DFT results

Sr2PdO3 (space group Immm) was studied in DFT (PBEsol), where its volume equals 14.8 A^3/atom. As measured, it has a volume of 15.10 Å³/atom (diffraction).
cubic intermetallic Ag3Cd (space group Pm-3m) was studied in PET-OMAD-S (machine-learned potential), where its volume equals 17.3 A^3/atom.
Within r2SCAN meta-GGA, rhombohedral Zr6O3N (space group R32) (R32 atomic arrangement with 0% mixed pairs) is found to have a volume of 14.4 A^3/atom.
Within Stillinger-Weber (force field), trigonal Zn2Hg4S3Te3 (space group P3m1) is found to have a volume of 27.4 A^3/atom.